First-principles data

Task: estimate the r2SCAN meta-GGA result for wittichenite BiCu3S3.
Answer: ΔEf -0.29 eV atom⁻¹
As measured, BiCu3S3 (P212121) has a formation enthalpy of -210 kJ/mol (at 298 K, by electromotive force measurements).

Q: What does r2SCAN+rVV10 give for NaYP4O12 in C2/c?
A: The ΔEf is -2.67 eV atom⁻¹.

Q: What does r2SCAN meta-GGA give for Sr3MgPd in Cm?
A: The ΔEf is -0.25 eV atom⁻¹.

Q: What does r2SCANh give for Y2O2(O2) in P-3m1?
A: The ΔEf is -3.12 eV atom⁻¹.

Task: estimate the r2SCAN meta-GGA result for Rh7Sn3H2 in Cmmm.
Answer: ΔEf -0.31 eV atom⁻¹

Task: estimate the r2SCAN+rVV10 result for ScZr2In in I4/mmm.
Answer: ΔEf -0.31 eV atom⁻¹

Task: estimate the r2SCAN meta-GGA result for Zr8ON4 in P-4m2.
Answer: ΔEf -1.66 eV atom⁻¹

Q: What does r2SCAN+rVV10 give for SrPtIn4 in Cmcm?
A: The ΔEf is -0.61 eV atom⁻¹.